We ran PET-OMAD-S (machine-learned potential) on ordered W₁.₅Mo₁.₅Al (space group R32) (remark: without LO-TO splitting) and found that its highest Γ-point phonon frequency is 346 cm^-1.
When Pb₂SSe₂Sn (space group I4mm) is calculated with MACE-MPA-0 (machine-learned potential) (remark: without LO-TO splitting), the highest Γ-point phonon frequency is 161 cm^-1.
We ran GGA-PBEsol on Cs₂GeP₂ (space group Ibam) (biaxially strained by -1.2% in the (100) plane) (remark: without LO-TO splitting) and found that its highest Γ-point phonon frequency is 359 cm^-1.
We ran GGA-PBEsol on IrMnNiV (space group Pmmm) (remark: doubtful; without LO-TO splitting) and found that its highest Γ-point phonon frequency is 267 cm^-1.
We ran HSE06+D3(BJ) on ZrOHI (space group R-3m) (at 2 GPa) (remark: without LO-TO splitting) and found that its highest Γ-point phonon frequency is 1355 cm^-1.
We ran MACE-MPA-0 (machine-learned potential) on BeSSe₄Zn₄ (space group R3m) (remark: without LO-TO splitting) and found that its highest Γ-point phonon frequency is 518 cm^-1.
When WNi2 (space group Immm) (-1% biaxial strain in the (001) plane) is calculated with HSE (remark: without LO-TO splitting), the highest Γ-point phonon frequency is 283 cm^-1.
We ran Stillinger-Weber (force field) on Cd₃STe₃Zn (space group P3m1) (remark: without LO-TO splitting) and found that its highest Γ-point phonon frequency is 341 cm^-1.
We ran GGA-PBEsol on Al₂NP (space group Pmc2₁) (remark: without LO-TO splitting) and found that its highest Γ-point phonon frequency is 665 cm^-1.
When ZrTaMo2 (space group Fm-3m) is calculated with PET-OMAD-S (machine-learned potential) (remark: without LO-TO splitting), the highest Γ-point phonon frequency is 220 cm^-1.
When α-AuTi ([001] axis strained uniaxially by +1.6%) is calculated with GGA-PBEsol (remark: without LO-TO splitting), the highest Γ-point phonon frequency is 287 cm^-1.
When Al₂CuIr (space group P-6m2) (same cell size and shape as NiCuAl₂) is calculated with HSE (remark: without LO-TO splitting), the highest Γ-point phonon frequency is 389 cm^-1.
We ran rigid-ion Morse (force field) on Ba3Zr2SnO9 (space group P-3m1) (remark: without LO-TO splitting) and found that its highest Γ-point phonon frequency is 897 cm^-1.
We ran HSE on As₃Au₄PSr₄ (space group Imm2) (remark: without LO-TO splitting) and found that its highest Γ-point phonon frequency is 307 cm^-1.
When Au₂CdS₃SiTe (space group Cm) is calculated with r²SCAN (remark: without LO-TO splitting), the highest Γ-point phonon frequency is 482 cm^-1.
We ran PET-OMAD-S (machine-learned potential) on Cu₂P₂Zr (space group P-3m1) (same cell size and shape as Cu₂ZrAs₂) (remark: without LO-TO splitting) and found that its highest Γ-point phonon frequency is 303 cm^-1.
When Al₂Be₂NP₅Si₂ (space group P1) is calculated with r²SCAN (remark: without LO-TO splitting), the highest Γ-point phonon frequency is 672 cm^-1.
When CSi₇ (space group Amm2) (+2.25% [100]/[001] shear strain) is calculated with r²SCAN (remark: without LO-TO splitting), the highest Γ-point phonon frequency is 628 cm^-1.
We ran PET-OMAD-S (machine-learned potential) on CaY3Pt4Cd2 (space group C2) (remark: without LO-TO splitting) and found that its highest Γ-point phonon frequency is 228 cm^-1.
When AlInScTi (space group I4/mmm) (same cell size and shape as ZrScInAl) is calculated with r²SCAN (remark: without LO-TO splitting), the highest Γ-point phonon frequency is 289 cm^-1.
Experiment gives unstrained TiO2 (rutile, P42/mnm) a highest zone-centre phonon of 826 cm⁻¹ (Raman). When TiO2-II (space group Pbcn) (+1.8% shear strain between [001] and [100]) is calculated with GGA-PBEsol (remark: without LO-TO splitting), the highest Γ-point phonon frequency is 806 cm^-1.
When Se₃TeWZr (space group P3m1) (under 4 GPa pressure) is calculated with r²SCAN+rVV10 (remark: without LO-TO splitting), the highest Γ-point phonon frequency is 302 cm^-1.
We ran MACE-MPA-0 (machine-learned potential) on CaF₆VZn (space group P312) (biaxially strained by +3.6% in the (0001) plane, cell otherwise fixed) (remark: without LO-TO splitting) and found that its highest Γ-point phonon frequency is 383 cm^-1.
When CaSnF6 (space group P312) is calculated with r²SCAN+D3(BJ) (remark: without LO-TO splitting), the highest Γ-point phonon frequency is 598 cm^-1.